Calculated properties

compound	symmetry	system	method	remark	result	measured
Mn₃LaGe₂	P6₃/mmc	copper-for-manganese substitution (7-fold site), Cu doping level: 4.17%	r2SCAN	-	maximum local spin moment 3.804 μB	-
CuBa₂Ge₂O₇	P-42₁m	(1 0 0) face, d_slab = 12.7 Å	PBEsol+U	-	maximum local spin moment 0.686 μB	-
MoNbV₂S₈	Imm2	-	HSEsol	-	maximum local spin moment 1.154 μB	-
VTi₂ScO₆	R3	-	HSE06	doubtful	maximum local spin moment 2.441 μB	-
cubic perovskite URbO₃	-	-	HSE06	-	maximum local spin moment 1.072 μB	ordered moment 0.2 μB (for U, low-temperature neutron powder diffraction)
Rb2CoS2	Ibam	-	r2SCAN+rVV10	not the ground state	maximum local spin moment 2.432 μB	-
NbSi₁₅N₁₆O₈	P1	-	PBEsol+SOC	-	maximum local spin moment 0.695 μB; largest single-atom μ_orb (magnitude) 0.027 μB	-
SnVS₄	P2₁/c	(0 0 1) face, d_slab = 6.2 Å	LDA	-	maximum local spin moment 1.094 μB	-
Bi₂MnMgS₄Cl₂	C2/m	(0 1 0) face, d_slab = 3.8 Å	HSE06	not the ground state	maximum local spin moment 4.528 μB	-
Cu₂MgP₂O₈	C2	neutral copper vacancy (site 1 of 2), simulation box of 52 atoms	PBEsol	-	maximum local spin moment 0.677 μB	-
SnCoRhTi	F-43m	(1 1 0) face, d_slab = 6.5 Å	r2SCAN	not the ground state; doubtful	maximum local spin moment 1.611 μB	-
Fe₂Sr₂BaO₆	I4/mmm	(1 0 1) face, d_slab = 11.3 Å	HSE06	not the ground state	maximum local spin moment 3.995 μB	-
Fe₂ZrSr₃O₉	P-3m1	-	HSE06	-	maximum local spin moment 3.625 μB	-
SrMnZrN3	P21/m	(110) surface, 9.0 Å film	vdW-DF2	-	maximum local spin moment 1.731 μB	-
Ba3CaFe2O9	P-3m1	neutral Fe vacancy, 30-atom cell	r2SCAN	-	maximum local spin moment 2.398 μB	-
Zn₄Cd₁₂S₄AsSe₁₁	P3m1	-	r2SCAN+D4	doubtful: the moment doesn't fit the electron count, so bands are partly filled on this k-mesh	maximum local spin moment 0.264 μB	-
Cu₂Ag₂O₃	Fddd	-	HSE06	-	maximum local spin moment 0.688 μB	-
gadolinium(III) fluoride (GdF₃)	Pnma	(1 0 0) face, d_slab = 9.8 Å	HSEsol	-	maximum local spin moment 6.934 μB	-
RbCrC2O6	R-3	-	LDA	-	maximum local spin moment 2.994 μB	-
TlCrBF6	P1	-	HLE17	-	maximum local spin moment 3.808 μB	-
NaNiO2	P21/c	(110) surface, 11.7 Å film	HSEsol	-	maximum local spin moment 1.574 μB	-
phosphonium bromide (PH₄Br)	P4/nmm	neutral hydrogen self-interstitial, simulation box of 48 atoms	LDA	doubtful: differences from other cells or methods may come from unequal k-meshes, smearings or other settings	maximum local spin moment 0.576 μB	-
WMn₃O₆	R3	-	optB86b-vdW	-	maximum local spin moment 4.307 μB	ordered moment 4.4 μB (Ni3TeO6-type, for Mn, 5 K, neutron powder diffraction)
bismuth oxyselenide (Bi₂O₂Se)	I4/mmm	rhenium-for-bismuth substitution, 1/18 substitution	r2SCANh	doubtful: the result may have an error that comes from the set-up or the analysis	maximum local spin moment 1.065 μB	-